Within rev-vdW-DF2, Hf5S3Se7 (P3m1) is found to have a calculated band gap of 0.28 eV.
Within LDA, AuAg3In (R3m) is found to have a calculated band gap of 0.00 eV.
Within LDA, CaAl2Ge2 (P-3m1) is found to have a calculated band gap of 0.00 eV.
Within HSE06, K2Li8TaNbO10 (P1) is found to have a calculated band gap of 5.73 eV.
Li2HfWO6 (R3) (on the lattice of Li2TiWO6) was studied in PBE, where its calculated band gap equals 3.32 eV.
Zr2TiC3 (Immm) was studied in r2SCAN, where its calculated band gap equals 0.00 eV.
Within PBE, BCT-zinc(II) oxide (at 4.5 GPa) is found to have a calculated band gap of 0.97 eV. Experiment gives ZnO (hexagonal) at ambient pressure a band gap of 3.2 eV (300 K, direct).
Within PBE, Sr2RuSnO6 (C2/m) (+3% uniaxial strain along [001], other dimensions held) is found to have a calculated band gap of 0.00 eV.
ordered Sc0.75In0.25N (Pmmm) was studied in PBEsol0, where its calculated band gap equals 2.48 eV.
Within HSE06@PBE, ordered Mg0.5Zn0.5Al2O4 (F-43m) (+1.2% biaxial strain in the (001) plane) is found to have a calculated band gap of 6.03 eV.
Within PBEsol, AgGaSe2 (AGSe) (P3m1) is found to have a calculated band gap of 0.00 eV. In the lab, AgGaSe2 (I-42d) shows a band gap of 1.7 eV (optical absorption edge).
Within LDA, Ti2Nb2VN5 (R3m) (+1.5% biaxial strain in the (0001) plane, other dimensions held) is found to have a calculated band gap of 0.00 eV.
Within PBE, HfNb2CN2 (Imm2) (+1.2% uniaxial strain along [010]) is found to have a calculated band gap of 0.00 eV.
Within LDA, KSbO3 (R-3) is found to have a calculated band gap of 2.44 eV.
Within PBE, Mn3Fe3Zr2N2 (P-4m2) is found to have a calculated band gap of 0.00 eV.
Sn2CSiO8 (Cmmm) was studied in PBE0 (remark: doubtful: the step to a band edge, which was taken from another method's bands, may not hold here), where its calculated band gap equals 2.45 eV.